First-principles data

1. SiGe [P3m1], +3% biaxial strain in the (0001) plane: Tersoff (force field) (remark: without LO-TO splitting) highest Γ-point phonon frequency 489 cm^-1 [measured: Si0.5Ge0.5 (diamond-type random alloy, Fd-3m): highest zone-centre phonon = 490 cm⁻¹ (film, 300 K, Raman scattering)]